Calculated properties

ScNi6P4 (P-6m2) by HSE12s -> electronic density of states near the Fermi level (within about 0.4 eV) 0.291 states/eV per atom
Y2MnGa3 (P63/mmc) by r2SCAN+rVV10 -> electronic density of states near the Fermi level (within about 0.4 eV) 0.547 states/eV per atom, spin polarisation near the Fermi level 7.10 %, maximum local spin moment 3.787 μB
trigonal TiRhP (titanium rhodium phosphide) (P31m, #157), V_Ti (q = 0), 27-atom cell by PBEsol -> electronic density of states near the Fermi level (within about 0.4 eV) 0.742 states/eV per atom
rhombohedral TbC3O6H3 (R3m, #160) by PBEsol+SOC -> electronic density of states near the Fermi level (within about 0.4 eV) 0.413 states/eV per atom, maximum local spin moment 5.772 μB, largest absolute orbital contribution to an atom's magnetic moment 1.614 μB [measured: ordered moment 8.86 μB (for Tb, 1.5 K, neutron powder diffraction in a 3 T field)]
rhombohedral Ta2Nb2MoSe10 (tantalum niobium molybdenum selenide) (R3m, #160), V_Se (q = 0) (site 8 of 10), 45-atom cell by HISS -> electronic density of states near the Fermi level (within about 0.4 eV) 0.418 states/eV per atom
gamma-Nb4N3, Co_Nb (4-fold site), 5% Co by PBEsol -> electronic density of states near the Fermi level (within about 0.4 eV) 0.425 states/eV per atom, spin polarisation near the Fermi level -4.74 %, net spin magnetisation per cell 1.5 μB, maximum local spin moment 1.292 μB
MnAgZn (P4/nmm), neutral Zn vacancy, 24-atom cell by vdW-DF2 -> electronic density of states near the Fermi level (within about 0.4 eV) 0.735 states/eV per atom, spin polarisation near the Fermi level -14.86 %, net spin magnetisation per cell 23.13 μB, maximum local spin moment 2.964 μB
triclinic LiO8 (lithium oxide) (P-1, #2), Na_Li, 1 in 4 by LDA -> electronic density of states near the Fermi level (within about 0.4 eV) 0.263 states/eV per atom
tetragonal Ti-Pd-Al compound TiPd9Al2 (P4/mmm, #123), Ag_Pd (site 3 of 4), 1 in 36 by r2SCAN+SOC -> electronic density of states near the Fermi level (within about 0.4 eV) 0.541 states/eV per atom
orthorhombic Sc3Te4 (scandium telluride) (Pbam, #55), I_Te (4-fold site), 1 in 16 by r2SCAN -> electronic density of states near the Fermi level (within about 0.4 eV) 0.447 states/eV per atom
trigonal IrGe4 (P3121), Bi atom occupying an Ir lattice site, substituted fraction x = 1/6 by PBEsol -> electronic density of states near the Fermi level (within about 0.4 eV) 0.307 states/eV per atom
NbZn2Ga (P4/mmm) by HSE06 -> electronic density of states near the Fermi level (within about 0.4 eV) 0.178 states/eV per atom
tetragonal V-Pd-Ag compound VPd2Ag (P4/mmm, #123), Pt_Pd, 1 in 16 by r2SCAN+SOC -> electronic density of states near the Fermi level (within about 0.4 eV) 0.820 states/eV per atom
monoclinic Nb2WS5Se (Cm, #8), V_Nb (q = 0), 36-atom cell by r2SCAN -> electronic density of states near the Fermi level (within about 0.4 eV) 0.528 states/eV per atom
tetragonal Hf3Ge2 (hafnium germanide) (P4/mbm, #127), vanadium-for-germanium substitution, 1 in 12 by HSE06 -> electronic density of states near the Fermi level (within about 0.4 eV) 0.465 states/eV per atom
Ra2ScPtO6 (Fm-3m), neutral O vacancy, 40-atom cell by HSE06 -> electronic density of states near the Fermi level (within about 0.4 eV) 0.393 states/eV per atom
orthorhombic V2TaNbO8 (vanadium tantalum niobium oxide) (Immm, #71) by r2SCAN+D3(BJ) (remark: doubtful: the run may have ended in a false, metastable or unconverged electronic or spin state) -> electronic density of states near the Fermi level (within about 0.4 eV) 0.364 states/eV per atom, spin polarisation near the Fermi level 94.75 %
tetragonal ordered Ta0.5Nb0.5C (P4/nmm, #129), Mo_Nb, 1 in 8 by r2SCAN -> electronic density of states near the Fermi level (within about 0.4 eV) 0.334 states/eV per atom
tetragonal Ta-Mo-Fe compound Ta5Mo4Fe (P4/mmm, #123) by SOGGA11 -> electronic density of states near the Fermi level (within about 0.4 eV) 0.708 states/eV per atom, spin polarisation near the Fermi level 5.44 %, maximum local spin moment 0.720 μB
orthorhombic AuBiOS (Cmme, #67), Bi_S (q = 0), 32-atom cell by r2SCAN -> electronic density of states near the Fermi level (within about 0.4 eV) 0.158 states/eV per atom
monoclinic Ca-Mg-Pd compound CaMg11Pd (C2/m, #12) by r2SCAN+rVV10 -> electronic density of states near the Fermi level (within about 0.4 eV) 0.453 states/eV per atom
tetragonal Ti-Co-Ir compound Ti8Co7Ir (I4/mmm, #139) by HSE12 -> electronic density of states near the Fermi level (within about 0.4 eV) 0.322 states/eV per atom, spin polarisation near the Fermi level 61.06 %, maximum local spin moment 1.852 μB
trigonal YAlSi2 (yttrium aluminum silicide) (P-3m1, #164), V_Si (q = 0) (4-fold site), 32-atom cell by PBEsol -> electronic density of states near the Fermi level (within about 0.4 eV) 0.337 states/eV per atom
Mg6Si2N (Fm-3m), Co substituting for Mg, 1 in 48 by r2SCAN+rVV10 -> electronic density of states near the Fermi level (within about 0.4 eV) 0.352 states/eV per atom, spin polarisation near the Fermi level -2.29 %, net spin magnetisation per cell 1.579 μB, maximum local spin moment 1.701 μB
tetragonal ordered Hf0.8Ti0.2C (I4/m, #87), Ta_Ti, 1 in 4 by LDA -> electronic density of states near the Fermi level (within about 0.4 eV) 0.157 states/eV per atom
monoclinic TiHf5NbC7 (titanium hafnium niobium carbide) (Cm, #8), V_Hf (q = 0) (site 5 of 5), 42-atom cell by PBEsol -> electronic density of states near the Fermi level (within about 0.4 eV) 0.337 states/eV per atom
Ir3RhAl4 (I4/mmm), Pb substituting for Al, 1 in 16 by HSE06 -> electronic density of states near the Fermi level (within about 0.4 eV) 0.193 states/eV per atom
hexagonal La-Rh-Zn compound LaRh2Zn3 (P6/mmm, #191), Rh_Zn (q = 0), 36-atom cell by HSE06 -> electronic density of states near the Fermi level (within about 0.4 eV) 0.375 states/eV per atom
tetragonal LuB2C2 (P4/mbm, #127), N_C, 25% N by rev-vdW-DF2 -> electronic density of states near the Fermi level (within about 0.4 eV) 0.173 states/eV per atom
triclinic Sc-Mg-Cu compound ScMg2Cu2 (P-1, #2) by PBEsol (remark: doubtful: the cells may differ in a second way, such as a distortion that only some of them made, so their differences needn't come from the stated change) -> electronic density of states near the Fermi level (within about 0.4 eV) 0.523 states/eV per atom
Magnéli phase tetratitanium heptoxide by PBEsol -> electronic density of states near the Fermi level (within about 0.4 eV) 0.599 states/eV per atom, spin polarisation near the Fermi level 11.21 %, maximum local spin moment 0.165 μB
monoclinic Y6As5S (C2/m, #12), V_Y (q = 0) (site 2 of 2), 36-atom cell by r2SCAN -> electronic density of states near the Fermi level (within about 0.4 eV) 0.131 states/eV per atom